formula  symmetry  measured  theory  result
MoFr<sub>2</sub>F<sub>5</sub>  P4/mmm, #123  -  r²SCAN+U  sizes of spin moments (with spin-orbit coupling, Mo) 1.72 μB
Cs<sub>3</sub>GeF<sub>7</sub>  P4/mbm, #127  -  r²SCAN shifted to the HSE06 gap  refractive index at long wavelengths 1.49; electronic permittivity 2.22; refractive index at 589 nm 1.50; birefringence at long wavelengths 0.002; birefringence at 589 nm 0.002; Abbe number 90
Cs<sub>3</sub>BAs<sub>2</sub>  C2/c, #15  Cs3BAs2 (monoclinic): band gap 1.8 eV (single crystal)  HSE  calculated band gap 2.29 eV
Ga<sub>6</sub>Cs<sub>2</sub>Ge<sub>3</sub>S<sub>14</sub>  P-3m1, #164  -  r²SCAN+rVV10  electron density of states mass 0.99 m_e; effective density of conduction states at 300 K 2.5e+19 per cm³; distance to the next conduction band 0.06 eV; hole mass 2.1 m_e; hole density of states mass 2.8 m_e; effective density of valence states at 300 K 1.1e+20 per cm³
GaLaN  Cmcm, #63  -  r²SCAN  states at the Fermi level per eV per atom of its element (La 5d) 0.31; states at the Fermi level per eV per atom of its element (La 4f) 0.072; states at the Fermi level per eV per atom of its element (Ga 4s) 0.011; states at the Fermi level per eV per atom of its element (Ga 4p) 0.22; states at the Fermi level per eV per atom of its element (N 2p) 0.052
AlMg<sub>2</sub>La<sub>3</sub>  P-3m1, #164  -  r²SCAN  plasma frequency 3.00 eV; rms Fermi velocity 3.27 ×10⁵ m/s; resistivity times mean free path 19.2 ×10⁻¹⁶ Ω m²; lowest plasma frequency 2.95 eV; highest plasma frequency 3.03 eV; resistivity times mean free path along best axis 18.7 ×10⁻¹⁶ Ω m²
VCoSe<sub>4</sub>  Cm, #8  -  r²SCAN+rVV10  permittivity at 633 nm (ε1) 11; permittivity at 633 nm (ε2) 16
Ni<sub>5</sub>SiSb  P4/mmm, #123  -  r²SCAN  states at the Fermi level 0.45 per eV per atom
Pt<sub>4</sub>Co  R-3m, #166  -  r²SCAN  magnetic moment 0.00 μB per atom
RhCsS<sub>2</sub>  R-3m, #166  -  r²SCAN shifted to the HSE06 gap  refractive index at long wavelengths 2.88; electronic permittivity 8.32; refractive index at 589 nm 3.37; birefringence at long wavelengths 0.544; birefringence at 589 nm 0.844; onset of direct absorption at 1 per μm 2.33 eV
Co<sub>3</sub>Mg<sub>2</sub>O<sub>8</sub>  P-1, #2  -  r²SCAN+U  elastic constant (C24) -1.9 GPa; elastic constant (C25) -6.9 GPa; elastic constant (C26) 1.9 GPa; elastic constant (C34) -5.7 GPa; elastic constant (C35) 7.6 GPa; elastic constant (C36) -2.8 GPa
ReNa<sub>2</sub>H<sub>9</sub>  Pnma, #62  -  r²SCAN shifted to the HSE06 gap  refractive index at 589 nm (along a) 1.84; refractive index at 589 nm (along b) 1.82; refractive index at 589 nm (along c) 1.83
V<sub>2</sub>Cr<sub>2</sub>MgS<sub>8</sub>  Imm2, #44  -  r²SCAN  magnetic moment 0.62 μB per atom
GaAuSc  Pnma, #62  -  r²SCAN  electrons per atom (filled shells, Sc 3d) 1.8; band centre from the Fermi level (filled shells, Sc 3d) -2.18 eV; electrons per atom (filled shells, Au 5d) 9.5; band centre from the Fermi level (filled shells, Au 5d) -5.49 eV; electrons per atom (filled shells, Ga 4s) 1.3; band centre from the Fermi level (filled shells, Ga 4s) -6.95 eV
omega-Al<sub>7</sub>Cu<sub>2</sub>Fe  -  -  r²SCAN  states at the Fermi level per eV per atom of its element (Fe 3d) 0.49; states at the Fermi level per eV per atom of its element (Cu 3d) 0.059; states at the Fermi level per eV per atom of its element (Al 3p) 0.17
C<sub>20</sub>H<sub>14</sub>F<sub>4</sub>N<sub>4</sub>O<sub>2</sub>  P-1, #2  -  r²SCAN+rVV10  electron density of states mass 5.6 m_e; effective density of conduction states at 300 K 3.3e+20 per cm³; distance to the next conduction band 0.26 eV; hole mass 13 m_e; hole density of states mass 13 m_e; effective density of valence states at 300 K 1.2e+21 per cm³
Zn<sub>2</sub>CdRb<sub>2</sub>S<sub>4</sub>  C2/m, #12  -  HSE  calculated least direct gap 3.01 eV; calculated band gap with spin-orbit coupling 3.01 eV
ScY<sub>4</sub>Te<sub>5</sub>  I4/mmm, #139  -  r²SCAN+rVV10  mean Bader basin volume (Y) 17.6 Å³; mean Bader basin volume (Sc) 12.7 Å³; mean Bader basin volume (Te) 39.8 Å³
Y5Ni2Sb  I4/mcm  -  r²SCAN  colour CIELAB (L*) 76; colour CIELAB (a*) 2; colour CIELAB (b*) 7; colour CIELAB (C*) 7
RhMg<sub>11</sub>Ca  C2/m, #12  -  r²SCAN  interband ε2 (3 eV) 6.6; interband ε2 (5 eV) 1.9
Ru<sub>5</sub>MoY<sub>2</sub>B<sub>2</sub>  P4/mbm, #127  -  r²SCAN  field gradient Vzz (Y) 11.1 ×10²¹ V/m²; field gradient's asymmetry (Y) 0.39; field gradient Vzz (Mo) -3.64 ×10²¹ V/m²; field gradient's asymmetry (Mo) 0.00; quadrupole coupling size (Mo) 1.93 MHz; highest NQR line (Mo) 0.580 MHz
AuBaSF  Cmme, #67  -  r²SCAN shifted to the HSE06 gap  calculated onset above band gap 0.04 eV; onset of direct absorption at 10 per μm 3.51 eV; direct absorption at 589 nm 0.00 per μm; efficiency of an ideal solar cell 0.5 μm thick by direct absorption 14.0 %
TiVO4  P21/c  -  r²SCAN+U  site moments (V) 0.78 μB
InIrTi<sub>4</sub>  C2/m, #12  -  r²SCAN  elastic constant (C11) 227 GPa; elastic constant (C12) 118 GPa; elastic constant (C13) 97.8 GPa; elastic constant (C22) 216 GPa; elastic constant (C23) 116 GPa; elastic constant (C33) 213 GPa
InFe<sub>2</sub>Ti<sub>3</sub>  P4/mmm, #123  -  r²SCAN  field gradient Vzz (Fe) 0.99 ×10²¹ V/m²; field gradient's asymmetry (Fe) 0.00; field gradient Vzz (In) -4.34 ×10²¹ V/m²; field gradient's asymmetry (In) 0.00; quadrupole coupling size (In) 81.0 MHz; highest NQR line (In) 13.5 MHz
Er<sub>2</sub>BaSe<sub>4</sub>  Pnma, #62  -  r²SCAN+rVV10  nearest neighbours (Er–Se) 2.79 Å; nearest neighbours (Ba–Se) 3.29 Å
RhFe<sub>2</sub>Ba<sub>3</sub>O<sub>9</sub>  P6<sub>3</sub>mc, #186  -  r²SCAN+U  mean Bader charge (Ba) 1.61 e; mean Bader charge (Fe) 1.88 e; mean Bader charge (Rh) 1.88 e; mean Bader charge (O) -1.16 e
Ga<sub>2</sub>ScLa<sub>3</sub>  Ibam, #72  -  r²SCAN  volume 28.9 Å³ per atom
NiY<sub>2</sub>BaO<sub>5</sub>  Immm, #71  band gap 2.3 eV (photoemission and inverse photoemission)  HSE  calculated least direct gap 3.87 eV
MnCrTi<sub>3</sub>P<sub>6</sub>O<sub>24</sub>  P1, #1  -  r²SCAN+U  elastic constant (C11) 209 GPa; elastic constant (C12) 91.0 GPa; elastic constant (C13) 70.0 GPa; elastic constant (C22) 169 GPa; elastic constant (C23) 66.8 GPa; elastic constant (C33) 201 GPa
In<sub>2</sub>RhZr  Cmcm, #63  -  r²SCAN  width of hyperbolic range 0.00 eV; mean interband ε2 from 800 to 2500 nm 37
AuZn2  Pnma  -  r²SCAN  volume 15.5 Å³ per atom